First-principles data

RbNaCdO2 (C2/c); HSE06 hybrid DFT; calculated direct band gap: 2.63 eV
CNb$_{2}$ (P$\bar{3}$m1, trigonal), Lu in dilute solid solution; r2SCAN meta-GGA; Nb-site substitutional solution enthalpy of Lu: 0.65 eV; Nb-site substitutional solution enthalpy of Lu at solute saturation: 0.76 eV; volume change per Lu atom substituting for Nb: 5.1 Å3
Hf15NbO32 (P1); r2SCAN meta-GGA (remark: the magnetic order is undecided); maximum magnetic moment on an individual atom: 0.47 μ_B; volume magnetization μ$_{0M}$: 0.02 T; energy change from FM to the most stable non-FM ordering: 0.0 meV per magnetic atom
AsKMg (P4/nmm, tetragonal); HSE06 hybrid DFT; calculated direct band gap: 2.07 eV
BaHI (P4/nmm), gap: HSE06, wavelength: 589, thickness: 500; an independent-particle absorption spectrum (r2SCAN, shifted to HSE06's gap); calculated absorption onset offset E$_{onset}$ − E$_{g}$: 0.90 eV; real refractive index (589 nm): 2.10; double refraction for 589 nm light: 0.001
In$_{2}$NSr$_{4}$ (I4$_{1}$/amd, tetragonal); r2SCAN+rVV10; cell volume per atom: 29.6 Å³/atom
ClN$_{36}$Sc$_{30}$Ti$_{6}$ (P1, triclinic), without spin polarization; r2SCAN meta-GGA; cell volume per atom: 11.2 Å³/atom
LaMnO$_{6}$SbSr (P2$_{1}$, monoclinic); r2SCAN+U; E$_{f}$: -2.74 eV/atom
Fe$_{7}$Ge (114) surface (I4/mmm, tetragonal); r2SCAN meta-GGA; surface formation energy: 2.08 J m⁻²
galaxite (Al$_{2}$MnO$_{4}$); r2SCAN meta-GGA; E$_{f}$: -2.93 eV/atom [observed: formation enthalpy -2100 kJ/mol (298 K, thermochemical tables)]
CeK$_{2}$MnO$_{4}$ (P2/m, monoclinic); r2SCAN+U; theoretical density: 4.52 g/cc; energy above the lowest-energy combination of other phases: 49 meV/atom
Sc2Te3 (Fddd), (100) surface; r2SCAN+rVV10; surface formation energy: 0.50 J m⁻²
CN$_{2}$Na$_{2}$ (C2/m, monoclinic); r2SCAN meta-GGA; calculated energy gap: 3.75 eV
Ga$_{2}$GeMgN$_{4}$ (Pmn2$_{1}$, orthorhombic); derived from a search for surface states (r2SCAN); surface band gap as a percentage of the bulk gap at the semi-local level: 89 %
MnN (F$\bar{4}$3m, cubic); r2SCAN meta-GGA; theoretical density: 5.22 g/cc; energy above the lowest-energy combination of other phases: 149 meV/atom; crystal binding energy relative to isolated atoms: 4.45 eV/atom; DOS at E$_{F}$: 0.69 per eV per atom
Li3PS4 (Pmn21), (010) surface; r2SCAN+rVV10; surface formation energy: 0.36 J m⁻²
BaSrGaTaO6 (F-43m); r2SCAN meta-GGA; donor level depth E$_{C}$ − E$_{D}$ (hydrogenic model): 64.4 meV; effective Bohr radius of a hydrogenic donor: 3.73 Å; static permittivity ε$_{s}$ in the screened Coulomb potential of a point charge: 30.3
As$_{2}$CaCd$_{2}$ (P$\bar{3}$m1, trigonal); r2SCAN meta-GGA; E$_{f}$: -0.75 eV/atom
Ir$_{2}$Mo (010) surface (Pnma, orthorhombic); r2SCAN meta-GGA; E$_{ads}$ of H$_{2}$O (r2SCAN): -0.91 eV; E$_{ads}$ of NH$_{3}$ (r2SCAN): -1.31 eV; H$_{2}$O adsorption energy minus NH$_{3}$ adsorption energy with the r2SCAN meta-GGA functional: 0.406 eV
O$_{9}$Ti$_{2}$V$_{4}$ (P$\bar{3}$c1, trigonal); r2SCAN meta-GGA; volumetric swelling on lithium uptake: 5.1 %; average open-circuit voltage (OCV) for Li insertion: 0.98 V; average binding energy of interstitial Li: 0.98 eV; incorporated Li content x (atoms/f.u.): 2; energy of the Li-filled structure relative to competing phases: 42 meV/atom
monoclinic O$_{6}$SbScSr$_{2}$; r2SCAN meta-GGA; total magnetic moment per atom: 0.00 μ_B/atom
Ag$_{3}$AsSe$_{4}$ (010) surface (Pmn2$_{1}$, orthorhombic); the study of adsorption in HSE06 (starting from r2SCAN+rVV10's structures); adsorption energy E$_{ads}$ of O at the HSE06 level: 2.57 eV; adsorption energy E$_{ads}$ of S at the HSE06 level: 1.06 eV; E$_{ads}$(O) − E$_{ads}$(S) (HSE06): 1.51 eV
cation-ordered orthorhombic N$_{2}$TiZn (110) surface; r2SCAN meta-GGA (remark: may be polar); surface formation energy: 1.82 J m⁻²
orthorhombic perovskite CoO$_{3}$Y; r2SCAN meta-GGA; total magnetic moment per atom: 0.00 μ_B/atom